Simulation summary

* Tb<sub>2</sub>Mo<sub>2</sub>Fe<sub>15</sub> in R-3m: r2SCAN density 8.35 g/cm³, energy above competing phases 41 meV/atom, states at Fermi level 0.58 per eV per atom
* LaF2 in I4/mmm, no spin: r2SCAN formation energy -3.8 eV per atom
* high quartz (silicon dioxide): HSE06 volume 14 Å³ per atom [observed: volume = 13.23 Å³/atom (diffraction)]
* Ag4WTe4 in P-1: r2SCAN+rVV10 formation energy -0.1 eV per atom